First-principles data

With r2SCAN, we obtain for Sr5CaZn4 (P4/mmm) an atomic volume of 33.1 Å³ per atom.
Calculations on RbKMnO4 (Pnma) with r²SCAN+U yield an atomic volume of 17.2 Å³ per atom.
With r2SCAN, we obtain for Ni₂Sn₃ (R3̄c, No. 167) an atomic volume of 19.5 Å³ per atom.
With r2SCAN, we obtain for Al₂FeOTi₄ (P3̄m1, No. 164) an atomic volume of 14.1 Å³ per atom.
Calculations on Na₃SiTe₃ (P2₁/c, No. 14) with r²SCAN+rVV10 yield an atomic volume of 30.4 Å³ per atom. When Na3SiTe3 (P21/c) is measured, the volume is 30.87 Å³/atom (diffraction).
With r2SCAN, we obtain for AlCoTiV (F4̄3m, No. 216) an atomic volume of 13.6 Å³ per atom.
With r2SCAN, we obtain for Li₃Na₅O₁₄Ti₅ (P1, No. 1) an atomic volume of 10.6 Å³ per atom.
With r2SCAN, we obtain for SrRuOsP2 (I-4m2) an atomic volume of 18.6 Å³ per atom.